With AM05, we obtain for LiNbO₃ (No. 160) a ΔH_f of -2.46 eV/atom. In the lab, LiNbO3 (rhombohedral, R3c) shows a formation enthalpy of -1342 kJ/mol, or -2.782 eV/atom (powder, 298 K, oxide melt solution calorimetry with thermochemical cycle).

Calculations on CrNbC₂ (No. 187) with PBE yield a ΔH_f of -0.05 eV/atom.

With RPBE, we obtain for InAlPAs (No. 156) a ΔH_f of -0.34 eV/atom.

With PBE, we obtain for Hf₂Nb₂VC₅ (No. 160) (remark: doubtful: it includes the strain energy of another functional's geometry) a ΔH_f of -0.72 eV/atom.

With SevenNet-0+D3(BJ) (machine-learned potential), we obtain for SrZnAsF (No. 129) a ΔH_f of -1.92 eV/atom.

Calculations on AgInTe₂ (No. 166) with PBEsol yield a ΔH_f of -0.17 eV/atom. As measured, AgInTe2 (I-42d) has a formation enthalpy of -123 kJ/mol, or -0.3187 eV/atom.

With rSCAN, we obtain for SrPbTi₂O₆ (No. 25) (remark: doubtful: it includes the strain energy of another functional's geometry) a ΔH_f of -3.02 eV/atom.

Calculations on CsLaHf₂Se₆ (No. 187) with PBE (remark: doubtful: it includes the strain energy of another functional's geometry) yield a ΔH_f of -1.39 eV/atom.

Calculations on CsTlBrF₂ (No. 44) with PBE yield a ΔH_f of -1.88 eV/atom.

With LDA, we obtain for SnGeTe₂ (No. 26) (remark: doubtful: it includes the strain energy of another functional's geometry) a ΔH_f of -0.11 eV/atom.

Calculations on MnCo3 (P63/mmc) with MACE-MPA-0 (machine-learned potential) yield a ΔH_f of 0.01 eV/atom.

Calculations on Ba₃LaSi₈ (No. 65) with PBEsol yield a ΔH_f of -0.44 eV/atom.

Calculations on W₄Se₅Te₃ (No. 6) with PBEsol (remark: doubtful: it includes the strain energy of another functional's geometry) yield a ΔH_f of -0.30 eV/atom.

Calculations on Cd3ZnS4 (Cmmm) with BLYP (remark: doubtful: it includes the strain energy of another functional's geometry) yield a ΔH_f of -0.50 eV/atom.

With PBEsol, we obtain for SrTi₂ZrO₆ (No. 123) (remark: doubtful: it includes the strain energy of another functional's geometry) a ΔH_f of -2.85 eV/atom.

Calculations on RbLaAu₄O₈ (No. 82) with PBEsol yield a ΔH_f of -1.08 eV/atom.